Na4I3Cl (space group #221)
functional: mBJ
reciprocal of the direction-averaged inverse hole effective mass: 1.191 m₀

zinc blende AlP (space group #216)
functional: PET-OMAD-S (machine-learned potential)
Hill shear modulus: 42.91 GPa
Young's modulus (Voigt–Reuss–Hill average): 109.8 GPa
C11: 121.2 GPa
C12: 63.56 GPa
C44: 56.04 GPa
highest Γ-point phonon frequency of the simulation cell: 431.4 cm-1

Al5RuTa2 (space group #123)
functional: MACE-MPA-0 (machine-learned potential)
formation energy from the elements: -0.24 eV/atom

ZnMgO2 (space group #187), under uniaxial strain of -1% in the [1-100] direction
functional: PET-OMat-S (machine-learned potential)
cell volume per atom: 11.6 A^3/atom

zinc-blende CdTe (space group F-43m), +2.4% uniaxial strain along [110]
functional: GGA-PBEsol
calculated Eg (direct): 0.567 eV
expt.: unstrained CdTe (cubic, F-43m): band gap 1.45 eV

V (space group #229), at 8 GPa
functional: revPBE
near-Fermi-level density of states (DOS, window half-width ≈ 0.2 eV): 1.639 states/eV per atom
mean carrier speed at the Fermi energy: 4.262 10⁵ m/s
orientationally averaged unscreened plasma frequency: 8.741 eV
direction-averaged ρλ: 3.256 10⁻¹⁶ Ω m²
expt.: V (Im-3m) at ambient pressure: plasma energy 5.29 eV (from infrared Drude fit, optical)

Pd (space group #225), at 5 GPa
functional: EAM (force field)
cell volume per atom: 14.4 A^3/atom
expt.: Pd (Fm-3m) at ambient pressure: volume 14.75 Å³/atom (diffraction)

Ca3NSb (space group Pm-3m)
functional: LDA
lowest zone-center optical phonon frequency (negative if imaginary): 116.4 cm-1

HfTaC2 (space group #166)
functional: rev-vdW-DF2
near-Fermi-level density of states (DOS, window half-width ≈ 0.2 eV): 0.272 states/eV per atom
mean carrier speed at the Fermi energy: 7.578 10⁵ m/s

LiZnPS4 (space group I-4)
functional: PET-OMat-S+D3(BJ) (machine-learned potential)
mean κ_lat (T = 300 K): 3.817 W/m·K
lattice contribution to the thermal conductivity normal to the c axis at 300 K: 3.432 W/m·K
lattice thermal conductivity in the c direction at 300 K: 4.587 W/m·K
average κL at 300 K (isotopically pure): 3.847 W/m·K

NbTaC2 (space group #187)
functional: PET-OMat-S (machine-learned potential)
formation energy from the elements: -0.41 eV/atom

Zn5Sr (space group #191)
functional: GGA-PBEsol
calculated density: 6.463 g/cm3
average nearest-neighbor distance ⟨dNN⟩: 2.698 Å
a: 5.424 Å
c-axis length: 4.180 Å
average of the 18 shortest interatomic distances from the Sr site: 3.326 Å
expt.: a = 5.549, c = 4.283 Å (D2d)